Simulation summary

Crystal; Symmetry; System; Functional; Remark; Volume [Å³ per atom]; expt.
half-Heusler ErNiSb; F-43m; -; N12; -; 20.6; volume = 20.55 Å³/atom (diffraction)
monoclinic In5Br4I; C2/m; -; WC; -; 35.2; -
CoPdNi4; C2/m; -; PET-OMat-S (machine-learned potential); -; 11.6; -
monoclinic Sn2Si4GeC; Pm; pressure: 1.5 GPa; PBEsol; -; 20.4; -
rhombohedral LiSc4Ir2; R-3m; -; HSE03; -; 19.1; -
tetragonal VRh6In; P4/mmm; -; MACE-MPA-0 (machine-learned potential); -; 14.6; -
ZnSiO3; Ibam; -; r2SCAN; doubtful: a label or description may not fit the structure that was computed; 13.9; ZnSiO3 (C2/c): volume = 11.05 Å³/atom (diffraction)
orthorhombic Sn3V3C4Ge2; Pmm2; -; SevenNet-0 (machine-learned potential); -; 16.9; -
monoclinic C10Br8; P2_1/c; -; SevenNet-0+D3(BJ) (machine-learned potential); -; 21.5; C10Br8 (Pbcn): volume = 20.44 Å³/atom (100 K, diffraction)
orthorhombic In4AlP3As2; Imm2; -; PET-OMAD-S (machine-learned potential); -; 25.3; -
tetragonal Cd4SnSe5; I4/mmm; uniaxial strain ∥ [110]: +1.5%; r2SCAN; -; 24.0; -
tetragonal Rb2ZnSnTe4; I-42m; uniaxial strain ∥ [001]: -1%; SevenNet-l3i5 (machine-learned potential); -; 37.0; -
trigonal GaAl5N5Sb; P3m1; +2.25% (0001) biaxial strain; rev-vdW-DF2; -; 13.7; -
Ag6SbPS6; R3; -; PBEsol; -; 20.8; -
orthorhombic Bi2PbO5; Cmc2_1; -; PBEsol; -; 15.2; -
tetragonal RbLiHgTe2; I-4m2; -; AM05; -; 31.9; -
trigonal Ru4RhNi; P3m1; -; PBEsol; -; 13.0; -
tetragonal HfIr5Cd4; P4/mmm; -; OFR2; -; 16.5; -
HfB12; Fm-3m; -; LAK; -; 7.7; -
monoclinic SrY2Te4; P2/m; -; PBEsol; -; 35.3; -
trigonal Mo2TiSi2C5; P3m1; -; PBEsol; -; 11.8; -
orthorhombic Ba4AgAuO6; Cmcm; pressure: 10 GPa; PBEsol; -; 16.0; Ba4AgAuO6 (Cmcm) at ambient pressure: volume = 18.22 Å³/atom (diffraction)
C54 TiGe2; Fddd; +1% biaxial strain in the (010) plane; rVV10+SOC; -; 16.9; unstrained TiGe2 (Fddd): volume = 15.97 Å³/atom (diffraction)
trigonal SnPt2S4Se2; P3m1; +1.5% (0001) biaxial strain; HSE06+D3; -; 21.1; -